Simulation summary

## lanthanum yttrium copper antimonide LaYCu2Sb4 [P4mm], barium incorporated on the lanthanum sublattice (BaLa), 1 in every 4 substituted
PET-MAD-S 1.6 (machine-learned potential) results
substitution energy: 0.81 eV

## MgSiO3, (100) slab, roughly 10 angstroms thick, using the ordered phase's crystallographic axes, outermost silicon atoms replaced by germanium
vdW-DF2 results
calculated band gap: 2.58 eV

## Sc-In compound Sc2In [P63/mmc]
PBE+D2 results
calculated band gap: 0.00 eV

## magnesium zinc selenide MgZnSe2 [Cm], nitrogen incorporated on the selenium sublattice (NSe) (site 3 of 4), with 6.25% nitrogen
GGA-PBEsol results
lattice constant a: 14.97 Å
lattice constant b: 3.999 Å
lattice constant c: 7.038 Å
mean distance from the doped site to its 4 nearest neighbours: 1.998 Å
change in volume per atom: -4.137 %

## CsRbMnHgF6 [F-43m]
r²SCAN results
largest spin moment on one atom: 2.906 μB

## zinc-blende ZnO, (1 1 0) surface plane, 4.9 Å thick
PBE+D3(BJ)+U results
remark: doubtful: it includes the strain energy of another functional's geometry
surface energy: 1.23 J/m²

## Ag
GGA-PBE results
remark: doubtful
density of states within about 0.2 eV of the Fermi level: 0.263 states/eV per atom

## β-Si3N4 [P63/m], (0001) surface, 5.9 Å film
LDA results
remark: doubtful: it includes the strain energy of another functional's geometry
surface energy: 2.95 J/m²
experiment: Si3N4 (phase not stated): mean surface energy 1.8 J/m² (clean powder)

## C15 NbCr2 [Fd-3m], titanium incorporated on the chromium sublattice (TiCr), 1 in every 16 substituted
GGA-PBE results
substitution energy: -0.06 eV

## rutile TiO2 [P42/mnm], (001) surface, 7.4 Å film
HSE06 results
ionization potential: 6.64 eV
experiment: ionisation energy 7.36 eV (single crystal, (001) face, photoelectron spectroscopy)

## rhombohedral Al4C3 [R-3m], (11-20) surface, 8.3 Å film
LDA results
surface energy: 2.10 J/m²

## zirconium tantalum cobalt silicide Zr2TaCo2Si3 [Cmc21]
GGA-PBEsol results
lattice constant a: 3.733 Å
lattice constant b: 9.871 Å
lattice constant c: 12.64 Å

## In2SbAs [P-4m2]
GGA-PBE results
volume: 32.7 Å³ per atom

## rock-salt PbSe [Fm-3m], neutral Se vacancy, 32-atom cell, Pb-rich
GGA-PBEsol results
remark: doubtful
defect formation energy: 1.06 eV

## strontium titanium tin oxide Sr2TiSnO6 [I4/m], (1 0 0) surface plane, 11.3 Å thick
GGA-PBEsol results
electron affinity: 3.36 eV

## NbSi2 [P3212], neutral Si vacancy, 27-atom cell, Nb-rich
GGA-PBE results
remark: doubtful: it includes the strain energy of another functional's geometry
defect formation energy: 1.75 eV

## In2S3 [R-3c]
GGA-PBE results
volume: 22.9 Å³ per atom
experiment: volume 21.83 Å³/atom (diffraction)

## M'-YTaO4 [P2/c], neutral Ta interstitial, 24-atom cell, from the pure elements
r²SCAN results
remark: doubtful: it includes the strain energy of another functional's geometry
defect formation energy: 4.62 eV

## orthorhombic PdSn, (0 1 0) surface plane, 4.0 Å thick
GGA-PBE results
work function: 4.55 eV

## Y3Pd4 [R-3], neutral Y-on-Pd antisite (site 2 of 3), 28-atom cell, Pd-rich
r²SCAN results
defect formation energy: 3.57 eV

## Cs-Rb compound CsRb [P21/m], (0 1 0) surface plane, 8.4 Å thick
GGA-PBEsol results
work function: 2.21 eV

## InGa5Te6 [Cm], sheet, 2 layers
PBE+D3(BJ) results
cleavage energy: 0.32 J/m²

## indium gallium aluminum oxide In2GaAlO6 [Cm]
GGA-PBE results
mean distance from Ga to its 4 nearest neighbours: 1.960 Å
mean distance from In to its 4 nearest neighbours: 2.132 Å

## AuSbTe2 [R3m]
GGA-PBE results
lattice constant a: 4.232 Å
lattice constant c: 21.50 Å
density: 8.572 g/cm³
mean distance to the nearest neighbour: 2.910 Å
shortest distance between two atoms: 2.818 Å